Computed values

Ti2MoC2Si in P3m1, Ga substituting for Si (6-fold site), 1 in 8 by DFT-r2SCAN -> density of states N(E) averaged over approximately E$_F$ ± 0.4 eV 0.379 states/eV per atom
monoclinic ordered CaSn$_{0.5}$Si$_{0.5}$O$_3$ in C2/m by B3LYP -> calculated energy gap 4.8 eV
rhombohedral Ta$_4$Nb$_3$ in R$\bar{3}$m by DFT (LDA) -> density of states N(E) averaged over approximately E$_F$ ± 0.2 eV 1.412 states/eV per atom
hexagonal Sc$_6$ZnTe$_2$ in P$\bar{6}$2m by r2SCAN+SOC -> density of states N(E) averaged over approximately E$_F$ ± 0.4 eV 1.034 states/eV per atom
hexagonal AmCl$_3$ (americium(III) chloride) in P6$_3$/m, neutral Li interstitial, cell size N$_{atoms}$ = 24 by PBEsol+U (remark: doubtful) -> density of states N(E) averaged over approximately E$_F$ ± 0.4 eV 0.327 states/eV per atom, spin polarisation near the Fermi level 100 %
tetragonal PdPtIn$_2$ in P4/mmm by DFT-r2SCAN -> ρ$_{calc}$ 12.56 g/cm3, mean distance to the closest neighbouring atom 2.836 Å, avg. distance from Pd to its 8 NNs 2.836 Å, avg. distance from Pt to its 8 NNs 2.836 Å
VPt in P4/mmm, (110) surface, 17.0 Å film by WC -> electron work function 4.8 eV
monoclinic RuNi$_4$Al$_5$ in C2/m, (100) slab, t$_{film}$ = 17.8 Å by r2SCAN+rVV10 (remark: doubtful: it includes the strain energy of another functional's geometry) -> specific surface energy 2.3 J/m^2
orthorhombic Ca$_2$SnS$_4$ in Pbam by HISS -> calculated maximum bandgap in the neighbourhood of the Fermi energy 2.042 eV, calculated HOMO-LUMO energy gap ΔE$_{HL}$ 2.042 eV; vs measured: Ca2SnS4 (orthorhombic): band gap = 2.32 eV
tetragonal FePt$_{12}$In$_3$ in P4/mmm, neutral Fe on the Pt site (site 4 of 5), relative to the pure elements, supercell of 32 atoms by DFT-r2SCAN -> ΔE$_f$ 0.1 eV
monoclinic FeAuSb$_4$ in P2$_1$/c, substitutional Pd impurity at the Au site, substitution level 1/4 by r2SCAN+rVV10 -> substitution energy E$_{sub}$ -0.6 eV
cubic La$_4$As$_3$N in Pm$\bar{3}$m by DFT-r2SCAN -> ρ$_{calc}$ 6.030 g/cm3, mean distance to the closest neighbouring atom 3.013 Å, cell length a 6.026 Å, avg. distance from N to its 6 NNs 3.013 Å, avg. distance from As to its 6 NNs 3.013 Å
6R-tantalum disulfide, substitutional Cd impurity at the Ta site (site 2 of 2), substitution level 1/8 by optB86b-vdW -> density of states N(E) averaged over approximately E$_F$ ± 0.4 eV 0.455 states/eV per atom
rhombohedral ordered In$_{0.2}$Ga$_{0.8}$P$_{0.2}$Sb$_{0.8}$ in R3m, (11$\bar{2}$0) slab, t$_{film}$ = 8.6 Å by DFT-r2SCAN -> conduction band minimum below the vacuum level 4.0 eV
monoclinic Ni$_2$PtF$_8$ in C2/m, (001) slab, t$_{film}$ = 12.5 Å by DFT-PBEsol (remark: not the ground state) -> magnetic moment per atom 0.4 μB/atom
Hf2NiP in P21/m by PBEsol+DMFT -> calculated energy gap 0.0 eV
A15 Nb$_3$Ir, substitutional As impurity at the Ir site, substitution level 1/8 by DFT-PBEsol -> substitution energy E$_{sub}$ 0.3 eV
vacancy-ordered double perovskite rubidium hexaiodopalladate by rev-vdW-DF2 -> mean atomic volume 40 A^3/atom; vs measured: volume = 38.87 Å³/atom (diffraction)
cubic ZrPtPdIn in F$\bar{4}$3m by MS0 -> density of states N(E) averaged over approximately E$_F$ ± 0.4 eV 0.530 states/eV per atom
tetragonal Cs$_3$Ag$_2$Cl$_3$Br$_2$ in I4/mmm, (100) slab, t$_{film}$ = 7.7 Å by DFT-PBEsol -> valence band maximum below the vacuum level 5.0 eV
RhP3 in Im-3, Fe substituting for Rh, 1 in 8 by DFT-r2SCAN -> cell length a 7.984 Å, average distance from the dopant site to its 6 nearest neighbors 2.243 Å, change in cell volume per atom -1.586 %
HP2-silicon disulfide by GW (G₀W₀@HSE06) -> calculated maximum bandgap in the neighbourhood of the Fermi energy 4.465 eV, calculated HOMO-LUMO energy gap ΔE$_{HL}$ 4.465 eV
orthorhombic LuAu$_3$ in Pmmn by PET-OMat-S (machine-learned potential) -> ΔE$_f$ -0.7 eV/atom
tetragonal TaVW$_4$Mo$_2$ in P$\bar{4}$m2, neutral W monovacancy (site 3 of 3), cell size N$_{atoms}$ = 32 by DFT-PBEsol -> density of states N(E) averaged over approximately E$_F$ ± 0.4 eV 0.609 states/eV per atom
TlAt in Fm-3m, (001) surface, 10.5 Å film by DFT (LDA) -> conduction band minimum below the vacuum level 3.6 eV
Ca2Mg3Au2Ga in Cm, (010) surface, 4.4 Å film by SOGGA (remark: doubtful: it includes the strain energy of another functional's geometry) -> specific surface energy 1.0 J/m^2
Cs2PtP2 in Cmcm, neutral Cs vacancy (14-fold site), 30-atom cell, from the pure elements by vdW-DF-cx (remark: doubtful: it includes the strain energy of another functional's geometry) -> ΔE$_f$ 2.1 eV
monoclinic GeBiTe$_3$ in P2$_1$/m, substitutional Si impurity at the Bi site, 12.5% Si-doped by r2SCAN+rVV10 -> density of states N(E) averaged over approximately E$_F$ ± 0.4 eV 0.459 states/eV per atom
rhombohedral InSbTe$_2$ in R3m, (11$\bar{2}$0) slab, t$_{film}$ = 8.6 Å by DFT-r2SCAN -> valence band maximum below the vacuum level 4.7 eV
monoclinic Ge$_5$Si in C2 by GFN1-xTB (tight binding) -> calculated maximum bandgap in the neighbourhood of the Fermi energy 0.573 eV, calculated HOMO-LUMO energy gap ΔE$_{HL}$ 0.573 eV
monoclinic Cs$_2$SrZn$_2$Se$_4$ in C2/m by MACE-MPA-0+D3(BJ) (machine-learned potential) -> incompressibility 27 GPa
tetragonal LaSc$_5$Al$_4$ in P4/mmm, substitutional Sr impurity at the La site, substitution level 1/4 by DFT-PBEsol -> density of states N(E) averaged over approximately E$_F$ ± 0.4 eV 0.694 states/eV per atom